First-principles data

SevenNet-l3i5 (machine-learned potential) run on hexagonal MoAu5 [P-62m] finished: Hill shear modulus = 17.81 GPa, Hill-averaged Young's modulus = 50.98 GPa, second-order elastic constant C11 = 155.1 GPa, second-order elastic constant C12 = 112.1 GPa, second-order elastic constant C13 = 112.8 GPa, second-order elastic constant C33 = 129.4 GPa
DFT-PBEsol run on NbAg2 [P6/mmm], +1.12% shear strain between [0001] and [1-100] finished: density of states within about 0.2 eV of the Fermi energy = 0.315 states/eV per atom, average v_F = 5.043 10⁵ m/s, energy relative to the unstrained structure = 0.268 meV/atom, tangential stress = 0.462 GPa
vdW-DF-cx run on monoclinic Ba2Bi2O7 [C2/m] finished: conduction-band effective mass = 0.57 m₀
PET-OMat-S+D3(BJ) (machine-learned potential) run on cubic LiVRhTl [F-43m] finished: speed of sound (longitudinal, polycrystalline) = 4.292 km/s, polycrystalline shear wave velocity = 1.686 km/s, θ_D^el = 232.0 K
hybrid DFT (HSE06) run on LiSb3O4Br2 [Amm2], +1% biaxial strain in the (100) plane finished: volume = 17.9 Å^3/atom
PET-OMat-S (machine-learned potential) run on monoclinic Ge2Te [C2/m] finished: formation enthalpy = 0.08 eV atom⁻¹
PET-OMat-S (machine-learned potential) run on tetragonal USbTe [I4/mmm] finished: lowest zone-center optical phonon frequency (negative if imaginary) = 50.31 1/cm
DFT (r2SCAN) run on orthorhombic LiLa2O3H [Immm], +4.5% shear strain between [100] and [010] finished: harmonic mean of the directional hole effective masses = 0.972 m₀, energy relative to the unstrained structure = 5.009 meV/atom, tangential stress = 2.896 GPa
DFT (r2SCAN) run on hexagonal MgCdZnSe3 [P63mc], at 6 GPa finished: volume = 23.7 Å^3/atom
DFT (r2SCAN) run on hexagonal Zn4InAlO7 [P63/mmc], -0.8% uniaxial strain along [1-100] finished: conduction-band effective mass = 0.26 m₀
HSE06+D3(BJ) run on triclinic C16H10O4S10 [P-1], at 2 GPa finished: volume = 11.7 Å^3/atom [experiment: C16H10O4S10 (P-1) at ambient pressure: volume = 13.41 Å³/atom (110 K, diffraction)]
DFT (r2SCAN) run on tetragonal LaRuFeSi2 [I-4m2] finished: volume = 17.1 Å^3/atom